First-principles data

| crystal | space group | method | result | observed |
|---|---|---|---|---|
| LiZnPTe₃Se | P1, No. 1 | PET-OMAD-S (machine-learned potential) | shear modulus (Hill average) 9.43 GPa; Young's modulus (Hill average) 24.41 GPa; highest zone-centre vibration of the computed cell 386.8 cm⁻¹; Poisson's ratio (Hill average) 0.294; longitudinal speed of sound in a polycrystal 2.620 km/s; transverse speed of sound in a polycrystal 1.415 km/s | - |
| Ti₃Mo₃C₄Si₂ | P3m1, No. 156 | PET-OMAD-S (machine-learned potential) | shear modulus (Hill average) 114.2 GPa; Young's modulus (Hill average) 290.0 GPa; elastic constant C11 323.5 GPa; elastic constant C12 124.0 GPa; elastic constant C13 166.8 GPa; elastic constant C33 329.7 GPa | - |
| Al4GaAs3Sb2 | R3m | MACE-MPA-0 (machine-learned potential) | shear modulus (Hill average) 27.64 GPa; Young's modulus (Hill average) 71.97 GPa; elastic constant C11 103.1 GPa; elastic constant C12 40.56 GPa; elastic constant C13 35.84 GPa; elastic constant C33 114.9 GPa | - |
| Cd₂HgSeTe₂ | P3m1, No. 156 | PET-OMat-S (machine-learned potential) | shear modulus (Hill average) 14.62 GPa; Young's modulus (Hill average) 38.71 GPa; elastic constant C11 60.26 GPa; elastic constant C12 26.72 GPa; elastic constant C13 23.29 GPa; elastic constant C33 62.68 GPa | - |
| Si₄Ge₂CSn | Pm, No. 6 | PET-MAD-S 1.6 (machine-learned potential) | shear modulus (Hill average) 51.21 GPa; Young's modulus (Hill average) 127.2 GPa; highest zone-centre vibration of the computed cell 746.3 cm⁻¹; Poisson's ratio (Hill average) 0.242; longitudinal speed of sound in a polycrystal 6.031 km/s; transverse speed of sound in a polycrystal 3.518 km/s | - |
| HfTiN | Pmn2₁, No. 31 | PET-OMAD-S (machine-learned potential) | shear modulus (Hill average) 110.0 GPa; Young's modulus (Hill average) 273.7 GPa | - |
| Cs2ScTlCl6 | Fm-3m | DFT (PBEsol) | shear modulus (Hill average) 5.41 GPa; Young's modulus (Hill average) 15.01 GPa; elastic constant C11 49.64 GPa; elastic constant C12 8.34 GPa; elastic constant C44 1.16 GPa; Poisson's ratio (Hill average) 0.387 | - |
| ScSbSeTe₂ | R3m, No. 160 | PET-OMAD-S+D3(BJ) (machine-learned potential) | shear modulus (Hill average) 30.08 GPa; Young's modulus (Hill average) 74.59 GPa; elastic constant C11 83.73 GPa; elastic constant C12 23.85 GPa; elastic constant C13 33.18 GPa; elastic constant C33 83.00 GPa | - |
| SnSiGe2O8 | P2 | rigid-ion Morse (force field) | shear modulus (Hill average) 103.0 GPa; Young's modulus (Hill average) 264.4 GPa; highest zone-centre vibration of the computed cell 933.9 cm⁻¹; Poisson's ratio (Hill average) 0.283; longitudinal speed of sound in a polycrystal 7.588 km/s; transverse speed of sound in a polycrystal 4.173 km/s | - |
| ZB GaAs | - | DFT (PBEsol) | shear modulus (Hill average) 42.93 GPa; Young's modulus (Hill average) 106.7 GPa; elastic constant C11 109.0 GPa; elastic constant C12 49.39 GPa; elastic constant C44 54.81 GPa; Poisson's ratio (Hill average) 0.243 | shear modulus 46.6 GPa, Young's modulus 116 GPa, C11 119 GPa (zincblende, 300 K, recommended value), C12 53.8 GPa (cubic, single crystal), C44 59.4 GPa (at room temperature, on a single crystal), Poisson's ratio 0.24 |
| chalcopyrite MgGeAs₂ | - | SevenNet-0 (machine-learned potential) | shear modulus (Hill average) 14.68 GPa; Young's modulus (Hill average) 40.03 GPa; elastic constant C11 67.37 GPa; elastic constant C12 46.29 GPa; elastic constant C13 39.76 GPa; elastic constant C33 56.81 GPa | - |
| AlGaV₂Se₈ | C2, No. 5 | PET-MAD-S 1.6 (machine-learned potential) | shear modulus (Hill average) 11.71 GPa; Young's modulus (Hill average) 28.64 GPa; highest zone-centre vibration of the computed cell 378.2 cm⁻¹; energy of mixing from GaVSe4 and AlVSe4 in the I-4 structure 0.167 meV/atom | - |